Computed values

DFT-r2SCAN predicts that In2Nb4N3 [R-3m] has a cell volume per atom of 14 A^3/atom.
DFT-r2SCAN predicts that monoclinic yttrium cyanamide (Y2(CN2)3) [C2/m, #12] has a cell volume per atom of 13 A^3/atom.
r2SCAN+U gives orthorhombic Ca8 Cr7 O32 V1 [I222, #23] a cell volume per atom of 14 A^3/atom.
r2SCAN+rVV10 predicts that cubic Ag7 Te4 [P4_332, #212] has a cell volume per atom of 24 A^3/atom. Measurements on Ag7 Te4 (P6/mmm) find a volume of 24.29 Å³/atom (diffraction).
r2SCAN+rVV10 gives rhombohedral silver antimony ditelluride (AgSbTe2) [R3m, #160] a cell volume per atom of 31 A^3/atom. Experimentally, AgSbTe2 (P4/mmm) has a volume of 27.91 Å³/atom (293 K, diffraction).
r2SCAN+rVV10 predicts that triclinic Nb2 O7 Sn2 [P-1, #2] has a cell volume per atom of 14 A^3/atom.
DFT-r2SCAN gives monoclinic Cu3 Fe2 Ir1 O6 [C2/m, #12] a cell volume per atom of 11 A^3/atom.
r2SCAN+rVV10 gives monoclinic Ge3 H2 O7 [C2, #5] a cell volume per atom of 9 A^3/atom.
DFT-r2SCAN gives orthorhombic O4 Pt1 Sr2 [Pbam, #55] a cell volume per atom of 14 A^3/atom.
r2SCAN+rVV10 gives trigonal Pt3 Rh4 S2 Se11 [P3, #143] a cell volume per atom of 20 A^3/atom.
DFT-r2SCAN gives monoclinic Cs2 Ge4 O15 Rb2 Ta2 [C2, #5] a cell volume per atom of 17 A^3/atom.
DFT-r2SCAN gives Zr5Sb3N [P63/mcm] a cell volume per atom of 20 A^3/atom.